Compound; Space group; System; expt.; Theory; Remark; Calculated band gap [eV]
VS2; P-3m1; sheet, 1 layer; -; r²SCAN; -; 0.00
NaBiO2; C2/c, monoclinic; (001) surface, 4.8-Å-thick slab; -; GGA-PBE; -; 2.37
hexagonal CdTe; P6_3mc, hexagonal; -; CdTe (P63mc): band gap 1.47 eV (film, UV-Vis absorption); GGA-PBEsol; -; 0.83
Pb4SnTe5; R-3m, rhombohedral; -; Pb0.8Sn0.2Te (alloy, Fm-3m): band gap 0.21 eV (300 K, p-type, near-surface region, from extrapolation of capacitance curve, electrolyte capacitance-voltage); rSCAN; -; 0.85
Hg2ZnTe3; Imm2; -; -; r2SCAN+rVV10; doubtful: the gap is so narrow that the bands may be crossed or inverted; 0.09
ordered YTa0.5Nb0.5O4; P1, triclinic; -; -; GW (G0W0 from PBEsol); -; 4.24
Cs2O; R-3m; (11-20) surface, 12.8 Å film; Cs2O (R-3m): band gap 2.0 eV (n-type); GGA-PBE; -; 0.56
ordered W0.25Mo0.75Se0.5Te1.5; Pm, monoclinic; free-standing 2D crystal, layer count 2; -; r²SCAN; -; 0.00